Formula & Space group & Case & Functional & Calculated lowest direct band-gap energy E$_{dir}$ [eV] & experiment \\
\hline
Sn2SSe3 & Pmn21 & sheet, 1 layer & LDA (VWN) & 0.867 & - \\
NaIBr$_{3}$ & P$\bar{1}$ & (100) surface, 11.1 Å film & N12-SX & 2.431 & - \\
Rb$_{4}$OBr$_{2}$ & I4/mmm & (100) surface, 13.5 Å film & DFT-HSE06 & 1.601 & - \\
MoZnN$_{2}$ & P6$_{3}$mc & (11$\bar{2}$0) surface, 4.3 Å film & HSEsol & 0.907 & - \\
Si2CGe & Fmm2 & (110) surface, 6.5 Å film & DFT-HSE06 & 0.684 & - \\
cadmium diiodide & R$\bar{3}$m & two-dimensional (2D) nanosheet, 2 layers & r2SCAN+D3(BJ) & 2.990 & CdI2 (P63mc): smallest direct gap = 3.8 eV (at an unstated temperature, by optical reflectivity, on a single crystal) \\
copper aluminum selenide & R3m & (11$\bar{2}$0) surface, 9.9 Å film & DFT-HSE06 & 1.529 & bulk CuAlSe2 (chalcopyrite, I-42d): band gap = 2.7 eV (direct) \\
CaMgF4 & C2/c & (001) surface, 7.8 Å film & DFT-HSE06 & 7.977 & - \\
monoclinic Y2O3 & C2/m & (001) surface, 5.6 Å film & DFT-HSE06 & 2.399 & bulk Y2O3 (Ia-3): band gap = 5.6 eV (approximate) \\
Sr2Ta2O7 & C2/m & (110) surface, 11.2 Å film & HSE12s+SOC & 5.675 & bulk Sr2Ta2O7 (Cmcm): band gap = 4.6 eV (powder) \\
AuKSe & Cmcm & - & DFT-PBEsol & 2.029 & - \\
HgBa$_{2}$AsSb & P2$_{1}$/m & (010) surface, 4.7 Å film & DFT-HSE06 & 1.781 & - \\